LDA run on Mg3PAs in Pmm2, +1% biaxial strain in the (001) plane finished: calculated minimum direct band gap = 1.014 eV
HSEsol run on Y2InN3 in P-3m1, on the lattice of Sc2InN3 finished: calculated minimum direct band gap = 2.633 eV
MACE-MPA-0 (machine-learned potential) run on TaNbCo4 in R-3m (remark: without LO-TO splitting) finished: highest-frequency Γ mode without LO–TO splitting = 326 cm⁻¹
PET-OMAD-S+D3(BJ) (machine-learned potential) run on ScIn4Al3N8 in Pm finished: incompressibility = 160 GPa
PBEsol run on ErZrC4 in Pmmm finished: D(E) averaged from about 0.2 eV below to about 0.2 eV above EF = 0.882 states/eV per atom, spin polarisation in the vicinity of the Fermi level = -77.26 %, largest atomic spin magnetic moment = 2.358 Bohr magnetons
r²SCAN+rVV10 run on MoCo2Al in Fm-3m finished: D(E) averaged from about 0.2 eV below to about 0.2 eV above EF = 0.562 states/eV per atom, ⟨vF⟩ = 3.083 10⁵ m/s, spin polarisation in the vicinity of the Fermi level = 93.56 %, largest atomic spin magnetic moment = 1.350 Bohr magnetons
r²SCAN+rVV10 run on SbB7N8 in Pmm2, constrained to the AlB7N8 lattice finished: D(E) averaged from about 0.4 eV below to about 0.4 eV above EF = 0.165 states/eV per atom
PW91 run on Mg2GeBr6, two-dimensional (2D) nanosheet, constrained to the Mg2SnBr6 lattice finished: electron affinity = 3.71 eV
PBE run on B2 cesium chloride finished: direction-averaged optical dielectric constant = 2.740, direction-averaged n(0) = 1.655, optical anisotropy Δn (ne − no) = 0.000 [experiment: electronic permittivity = 2.67, refractive index = 1.64 (at 589.3 nm)]
PBEsol run on CdZnO2 in R3m, -1% biaxial strain in the (0001) plane finished: strain-induced change in total energy = 1.470 meV atom⁻¹, mean in-plane stress σ∥ (positive = tensile) = -1.588 GPa
LDA run on Ga4TeSe2S in P3m1 finished: calculated minimum direct band gap = 0.238 eV
r2SCAN run on CsCl-type AlRh finished: incompressibility = 215 GPa